compound	space group	system	observed	method	result
trigonal ZnHgSeTe	P3m1	+1.5% biaxial strain in the (001) plane	-	r2SCAN	a-axis lattice constant 4.387 angstrom; c lattice constant 14.17 angstrom; theoretical density 6.645 g cm⁻³; ⟨d_NN⟩ 2.603 angstrom; d_min(Se–first shell) 2.451 angstrom; longest center-to-vertex distance in the Se coordination polyhedron 2.696 angstrom
tetragonal TaMo3	P4/mmm	-	-	r2SCAN	a-axis lattice constant 3.186 angstrom; c lattice constant 6.388 angstrom; theoretical density 12.01 g cm⁻³; ⟨d_NN⟩ 2.750 angstrom
delta′-Ti2N	I41/amd	-	a = 4.149, c = 8.786 Å (powder neutron diffraction); Ti2N (P42/mnm): density = 4.913 g/cm³ (X-ray density)	r2SCAN	a-axis lattice constant 4.129 angstrom; c lattice constant 8.853 angstrom; theoretical density 4.830 g cm⁻³; ⟨d_NN⟩ 2.047 angstrom
tetragonal TiVGe	P4/nmm	-	-	r2SCAN	a-axis lattice constant 3.569 angstrom; c lattice constant 7.041 angstrom; theoretical density 6.347 g cm⁻³; ⟨d_NN⟩ 2.572 angstrom